Computed values

neptunium trifluoride (P6₃/m, hexagonal) / PET-OMat-S+D3(BJ) (machine-learned potential) / bulk modulus B0 49 GPa
NbCo2 (P63/mmc), -1.5% uniaxial strain along [0001] / MACE-MPA-0 (machine-learned potential) / strain energy 1.518 meV atom⁻¹ / applied uniaxial stress (σ > 0 for tension) -2.540 GPa
MgPt₅Sn (P4/mmm, tetragonal) / PBEsol / elastic tensor component C33 257.2 GPa / elastic tensor component C44 83.74 GPa / Hill-averaged Poisson ratio 0.325 / polycrystalline P-wave velocity 4.270 km/s / polycrystalline transverse sound velocity 2.172 km/s / ΘD (elastic) 283.2 K
Co₃Si (P6₃/mmc, hexagonal) / BEEF-vdW / electronic density of states near the Fermi level (within about 0.2 eV) 1.146 states/eV per atom
indium monotelluride, two-dimensional (2D) nanosheet, using the InSe cell parameters / LDA (VWN) / theoretical VBM–CBM gap 1.08 eV
21H-silicon carbide / r2SCAN / electron effective mass m* 0.48 m_0; vs observed: SiC (phase not stated): electron mass = 0.6 m_e (mean value)
PdGeS₂Se (C2/m, monoclinic), +1.5% biaxial strain parallel to (010) / r2SCAN+rVV10 / longest center-to-vertex distance in the Se coordination polyhedron 2.441 Å / (010) out-of-plane strain -0.305 %
Cd₃ZnS₃Se (R3m, rhombohedral) / PET-OMat-S (machine-learned potential) / lowest zone-center optical phonon frequency (negative if imaginary) -61.46 1/cm
Hf₆P₂As (P6̄2m, hexagonal) / rev-vdW-DF2 / electronic density of states near the Fermi level (within about 0.2 eV) 0.687 states/eV per atom
Pt₇Ag (Fm3̄m, cubic) / HSE06 / bulk modulus B0 250 GPa
Pt₅Pd₃ (R3̄m, rhombohedral) / EAM (force field) / cell volume per atom 14.8 A^3/atom
SnPSe₂ (P2₁/m, monoclinic) / HSE06 (remark: doubtful: it includes the strain energy of another functional's geometry) / E_f -0.06 eV/atom
Ta2ReS2Se4 (P3m1) / r2SCAN+D3(BJ) / spectral reflectance at 589 nm 27.89 % / real part of the complex refractive index at 589 nm 3.052 / extinction coefficient k at 589 nm 0.715 / real part of the complex refractive index at 193 nm 2.143 / extinction coefficient k at 193 nm 2.081
Ag2MnF6 (C2/m) / PBEsol / cell volume per atom 13.5 A^3/atom
Ti₃V₃Ir₂ (R32, rhombohedral) / PBEsol / cell volume per atom 14.1 A^3/atom
NiPt3Se4 (Fmmm) / PBEsol / electronic density of states near the Fermi level (within about 0.2 eV) 0.363 states/eV per atom
Mn₂CoIn (F4̄3m, cubic) / MS-PBEl (remark: doubtful) / magnetic moment per atom 0.47 μ_B/atom; vs observed: saturation moment per atom = 0.475 μB (polycrystal, 5 K, SQUID)
Hf5MoRu4 (P4/mmm) / PBEsol / elastic tensor component C33 362.3 GPa / elastic tensor component C44 82.60 GPa / Hill-averaged Poisson ratio 0.298 / polycrystalline P-wave velocity 4.895 km/s / polycrystalline transverse sound velocity 2.624 km/s / ΘD (elastic) 341.0 K
MnPtAg₂ (P4/mmm, tetragonal), under 2.5 GPa / BEEF-vdW / theoretical VBM–CBM gap 0.00 eV
BaSrO2 (P-6m2), -2% uniaxial strain along [11-20] / PBEsol / cell volume per atom 18.1 A^3/atom
AuCu₂GaS₄ (Ama2, orthorhombic) / GAM (remark: doubtful: it includes the strain energy of another functional's geometry) / configurational energy (I4̄2m ordering taken as zero) 3.596 meV atom⁻¹
MoCo2B4 (Immm) / LDA / cell volume per atom 7.9 A^3/atom; vs observed: volume = 8.34 Å³/atom (diffraction)
Ga₄AlBP₄Sb₂ (Cm, monoclinic), using the Ga₄AlBAs₄Sb₂ cell parameters / PBEsol / theoretical direct band gap 0.455 eV
LaCoPb (P4/nmm, tetragonal) / PBEsol+DMFT / long-time d-shell moment in the paramagnet (maximum over sites) 0.936 Bohr magnetons / largest unscreened (instantaneous) d-shell local moment 1.613 Bohr magnetons / mass enhancement factor 2.983
Mg4Pt2PdZn (R-3m) / r2SCAN+rVV10+SOC / cell volume per atom 15.6 A^3/atom
Nb₃Cr₂Mo₃ (Immm, orthorhombic) / r2SCAN+rVV10 / cell volume per atom 15.3 A^3/atom
Y₃Li₄Ge₄ (Immm, orthorhombic) / PBEsol / bulk modulus B0 66 GPa
BaAt₂ (P3̄m1, trigonal) / HSE06+D3 / theoretical direct band gap 3.907 eV / G_VRH 3.56 GPa / aggregate Young's modulus Y (VRH) 9.22 GPa / elastic tensor component C11 17.70 GPa / elastic tensor component C12 5.52 GPa / elastic tensor component C13 4.39 GPa
Y₂ZrC₃ (P3̄m1, trigonal) / PBEsol / cell volume per atom 14.7 A^3/atom
Cd₂Al₂Se₃Te₂ (P3̄m1, trigonal), +3% biaxial strain parallel to (0001) / HSE06+D3 / lattice constant a 4.235 Å / length of lattice vector c 16.50 Å / volumetric mass density 4.997 g/cm3 / average nearest-neighbor distance 2.569 Å / d_min(Al–first shell) 2.302 Å / longest center-to-vertex distance in the Al coordination polyhedron 2.302 Å
BaAgNiAl5 (Imm2) / PET-OMat-S (machine-learned potential) / G_VRH 42.99 GPa / aggregate Young's modulus Y (VRH) 105.7 GPa / Hill-averaged Poisson ratio 0.230 / polycrystalline P-wave velocity 5.152 km/s / polycrystalline transverse sound velocity 3.052 km/s / ΘD (elastic) 372.4 K
NiCo₆Ge (P6̄m2, hexagonal), -1.5% biaxial strain parallel to (0001) / LDA / magnetic moment per atom 1.05 μ_B/atom